| formula | space group | experiment | method | remark | atomic volume [Å^3/atom] |
|---|---|---|---|---|---|
| MgZn3STe3 | Pm | - | TPSSh | - | 27.2 |
| Sr4RhAg | C2/c | - | PET-OMAD-S (machine-learned potential) | - | 33.8 |
| Mn10FeCoNi8 | I4/m | - | r²SCAN | - | 12.3 |
| CdSbP | C2 | - | PET-OMAD-S (machine-learned potential) | - | 25.8 |
| In6Ga2PtO8 | Fm-3m | - | HISS+SOC | - | 14.5 |
| Cd2TaPd9 | P4/mmm | - | MACE-MPA-0 (machine-learned potential) | - | 16.2 |
| Sc6CuAuAl4 | I4/mmm | - | r2SCAN+SOC | - | 18.9 |
| Ti3MoIr2 | Cmmm | - | PET-OMat-S (machine-learned potential) | - | 15.2 |
| Cs2KMoBr4Cl2 | I4/mmm | - | r²SCAN | - | 35.4 |
| Ag2RuBr6 | R-3 | - | rVV10 | - | 26.7 |
| In4AlGaF12 | C2/m | - | PBEsol | - | 14.2 |
| V2Sn | I4/mmm | - | PBEsol | - | 15.4 |
| Y4Fe4InGa | C2/m | - | HSEsol | - | 19.3 |
| Ag8In3 | C2/m | - | PBEsol | - | 17.9 |
| Fe2PtPdNi2 | P4/mmm | - | r²SCAN | - | 12.7 |
| Cu2LaSbO2SSe | Imm2 | - | PBEsol | - | 16.2 |
| FeSnPb2O6 | R3 | - | LDA | doubtful: it relaxed to a cell whose proportions differ from the given one's by over 8% | 14.0 |
| SrSb2 | P21/m | - | r²SCAN | - | 32.6 |
| SnC5Si2 | I-4 | - | LDA | - | 10.1 |
| MnRuRh2Ga2 | Cm | - | r²SCAN | - | 13.6 |
| AgGaTe2 | P-4m2 | AgGaTe2 (I-42d): volume 29.51 Å³/atom (diffraction) | LC-ωPBE | - | 29.2 |
| Sc2InSe | R-3m | - | SevenNet-0 (machine-learned potential) | doubtful: it relaxed to a cell whose proportions differ from the given one's by over 8% | 22.5 |
| CoCuPt2NiAl5 | Amm2 | - | SevenNet-0 (machine-learned potential) | doubtful: it relaxed to a cell whose proportions differ from the given one's by over 8% | 13.6 |
| KCuS | Pnma | - | r2SCAN+D3(BJ)-ATM | - | 28.6 |